Measurements on NbN (Fm-3m) at ambient pressure find a volume of 10.47 Å³/atom (diffraction). Calculations on cubic niobium(III) nitride (P = 12 GPa) with DFT (r2SCAN) yield a volume of 10.4 Å³/atom.
With DFT-PBEsol, we obtain for NiCoHf2Si2 in R3m, rhombohedral (uniaxial strain ∥ [0001]: -0.5%) a volume of 15.6 Å³/atom.
With PET-OMat-S (machine-learned potential), we obtain for CuNi3Co4 in Pmmm, orthorhombic (uniaxial strain ∥ [010]: -3%) a volume of 10.9 Å³/atom.
Calculations on ordered Sn0.5Ge0.1Si0.4 in Imm2, orthorhombic ((001)-plane biaxial strain: -2%) with DFT (LDA) yield a volume of 25.9 Å³/atom.
Calculations on ZrHfO4 in P-4m2 (+2% biaxial strain in the (001) plane) with DFT-PBE yield a volume of 11.8 Å³/atom.
Experiment gives Mn4N (Pm-3m) a volume of 11.57 Å³/atom (diffraction). With DFT (LDA), we obtain for tetramanganese nitride (Mn4N) in P-43m, cubic a volume of 9.9 Å³/atom.
Calculations on ordered Sn0.5Ge0.5 in P63mc, hexagonal with DFT-PBEsol yield a volume of 28.5 Å³/atom.
Calculations on GeSb2Se4 in I-4m2 (at 3 GPa) with DFT-PBEsol yield a volume of 24.2 Å³/atom.